La2MgPdO6 in P21/c, #14 by HSE -> calculated bandgap 3.52 eV
WGe2 (tungsten digermanide) in I4/mmm, #139 by r²SCAN -> calculated bandgap 0.00 eV
BaGe (barium monogermanide) in Pnma, #62 by r²SCAN+rVV10 -> calculated bandgap 0.00 eV
CuHg2BSe4 in I-42m, #121 by r²SCAN+rVV10 -> calculated bandgap 0.17 eV
AgGaSeS in Cc, #9 by HSE06+D3 -> calculated bandgap 1.92 eV; vs observed: AgGaSeS (alloy, I-42d): band gap = 2.33 eV (nanostructure, UV-vis absorption edge extrapolation)
Zn16Hf7NbO32 in C2/m, #12 by r²SCAN -> calculated bandgap 0.53 eV
K3AlO3 in C2/m, #12 by HSEsol -> calculated bandgap 4.65 eV
Li3BiTe3 in R-3, #148 by HSE -> calculated bandgap 2.44 eV
BiAuO3 in Pnma, #62 by an optimally tuned hybrid with spin-orbit coupling -> calculated bandgap 2.06 eV
Hf2Ru3Sb2 in R3m, #160 by HSE -> calculated bandgap 1.11 eV
Fe3O2(O2)3 in R-3m, #166 by r²SCAN+U -> calculated bandgap 0.00 eV
Ra3Er2O5I2 in I4/mmm by HSE (remark: 4f levels left out) -> calculated bandgap 5.06 eV
MgScAlO4 in P2/m, #10 by HSE -> calculated bandgap 5.93 eV
ordered MgTe0.2Se0.8 in I-4m2, #119 by an optimally tuned hybrid with spin-orbit coupling -> calculated bandgap 3.70 eV
CaB6O10 in P21/c by r²SCAN -> calculated bandgap 6.48 eV
Na2Pb(BO3)2 in R-3 by HSE -> calculated bandgap 3.18 eV
Cs2CaTe2 in Ibam by HSE -> calculated bandgap 2.96 eV
Zn2Ti3O8 in P4332 by r²SCAN -> calculated bandgap 3.13 eV
Ga4Al2O9 in C2/m, #12 by HSE -> calculated bandgap 4.79 eV
TlPrTe4 in P4/nbm, #125 by r²SCANh (remark: 4f levels left out) -> calculated bandgap 0.81 eV
ZnInGaO4 (indium gallium zinc oxide) in C2/m, #12 by r²SCAN -> calculated bandgap 1.87 eV; vs observed: ZnInGaO4 (R-3m): band gap = 3.27 eV (powder, optical gap)
CaPbTe2 in P4/mmm, #123 by HSE -> calculated bandgap 1.40 eV
WZ indium phosphide by HSE -> calculated bandgap 1.44 eV; vs observed: InP (P63mc): band gap = 1.42 eV (nanostructure, 300 K, photoluminescence)
Na3AsS3 (sodium thioarsenite) in P213, #198 by HSE -> calculated bandgap 3.43 eV